Computed values

[r²SCAN+U] CaFe3Ti4O12 in R3, rhombohedral: computed smallest valence-to-conduction band separation at the same k-point = 1.67 eV
[r2SCAN] ReRuB4 in P-6m2, hexagonal: rigidity modulus = 253 GPa, E = 606 GPa
[r2SCAN] Mg3SnN in Pm-3m, cubic: calculated density = 4.12 g/cm³, formation energy ΔE_cp relative to the most competing phases = 91 meV/atom, energy of cohesion = 3.12 eV atom⁻¹, density of states at the Fermi energy = 0.58 per eV per atom
[r2SCAN] CuIn2AsS2 in I-4m2: average volume per atom = 23.5 A^3/atom
[ensemble Monte Carlo (on r²SCAN's valleys corrected by HSE06)] Li2GeSe3 in Cc (remark: still rising where the simulation ends): electron peak velocity v_peak = 0.44 10⁷ cm/s
[r²SCAN+rVV10] ScSiS3 in P-31m, trigonal: rigidity modulus = 21 GPa, E = 52 GPa
[r2SCAN] copper(II) sulfide in F-43m, cubic: formation enthalpy = -0.28 eV atom⁻¹ [experiment: CuS (hexagonal, P63/mmc): formation enthalpy -53 kJ/mol]
[HSE06] Al7Sn2GeSiSb7 in P3m1: computed bandgap = 1.01 eV
[r2SCAN] Rb2WO2F4 in Cm, monoclinic: calculated density = 5.11 g/cm³, formation energy ΔE_cp relative to the most competing phases = -69 meV/atom, energy of cohesion = 4.97 eV atom⁻¹
[r2SCAN] Cs3Nb2SbO6F6 in P2/c, monoclinic: average volume per atom = 16.7 A^3/atom
[r²SCAN+U] Ni3V2O8 in Cmce: rigidity modulus = 71 GPa, E = 182 GPa
[r2SCAN] (111) In3SnO6 surface in Ibca, orthorhombic: workfunction = 4.06 eV
[r²SCAN with independent particles and HSE06's gap] Cu12Ti5O16 in I23, cubic: Abbe number = 14.4, polarization-dependent absorption edge shift = 0.00 eV, high-frequency dielectric constant ε_∞ in the independent-particle approximation = 3.49, photovoltaic efficiency limit for an absorber thickness of 500 nm = 0.9 %, absorption coefficient at 589 nm = 0.00 per μm
[r2SCAN] Ca3AgHClF3 in Imm2, orthorhombic: average volume per atom = 17.6 A^3/atom
[r2SCAN] La6Al14Sn18Ge2Sb19 in P-3m1, trigonal: average volume per atom = 31.9 A^3/atom
[r²SCAN+D4] (10-13) lithium telluride surface in P63/mmc, hexagonal (remark: perhaps lowered by a distortion): E_surf = 0.33 J m⁻²
[r²SCAN+U] Nb3V3O8 in P21, monoclinic: computed bandgap = 0.97 eV
[B3LYP] germanium dioxide in Pn-3m, cubic: static relative permittivity = 26.6 [experiment: GeO2 (P42/mnm): static permittivity 14.5 (single crystal, in the basal plane, infrared reflectance)]
[the Bethe-Salpeter equation (on r²SCAN's bands)] Ba4YBi2TaO12 in R3, rhombohedral: S_1 exciton binding energy (BSE) = 0.395 eV, E(S_1) − E(T_1) = 188.0 meV, f_osc (first bright exciton, optimal polarization) = 2.5 per nm³, total oscillator strength of the lowest bright exciton = 1.64 per nm³, E(first non-dark singlet) − E(S_1) = 0.000 meV, energy difference ΔE between the lowest bright exciton and the lowest singlet state = 0.000 meV
[r²SCAN+U, with HSE06's ε∞] CaFeSbO5 in C2/c: highest optical phonon frequency for q → 0 including the nonanalytic term = 817 cm^-1, birefringence Δn at zero frequency = 1.15
[HSE06] silicon carbide in P63, hexagonal: average volume per atom = 10.4 A^3/atom [experiment: SiC (R3m): volume 10.35 Å³/atom (diffraction)]
[r2SCAN] AgAl4 in R-3m, rhombohedral: formation enthalpy = -0.01 eV atom⁻¹
[r²SCAN+rVV10] thallium antimony telluride in R-3m, rhombohedral: average volume per atom = 33.3 A^3/atom [experiment: volume 32.93 Å³/atom (diffraction)]
[HSE06] γ-yttrium disilicate in P21/c, monoclinic: computed smallest valence-to-conduction band separation at the same k-point = 6.80 eV
[r²SCAN+rVV10] BaGe2P2 in P42mc: bulk modulus B = 57 GPa
[r2SCAN] Cu6WO12 in R-3, rhombohedral: bulk modulus B = 80 GPa
[r2SCAN] Ni3Be2Si2 in R-3m, rhombohedral: room-temperature resistivity = 7.3 μΩ·cm
[HSE06, on the structure from r²SCAN+rVV10] alpha-manganese sulfide: ε_∞ = 7.09 [experiment: electronic permittivity 6.8 (powder, analysis of reststrahlen reflectance)]
[r2SCAN] Be4BC in P4/mmm, tetragonal: net magnetic moment μ = 0.00 Bohr magnetons per atom
[r²SCAN+U] (111) NaBi2SbO6 surface in Pa-3, cubic: E_surf = 0.83 J m⁻²
[r²SCAN+rVV10] HfGeSi in Cmcm: calculated density = 9.18 g/cm³, formation energy ΔE_cp relative to the most competing phases = 35 meV/atom, energy of cohesion = 5.74 eV atom⁻¹, density of states at the Fermi energy = 0.21 per eV per atom
[r²SCAN+U+rVV10] LiCuO2 in Fd-3m, cubic: site magnetic moment (max.) = 0.99 μB, μ_0M = 0.69 T, min(E_non-FM) − E_FM = 22 meV per magnetic atom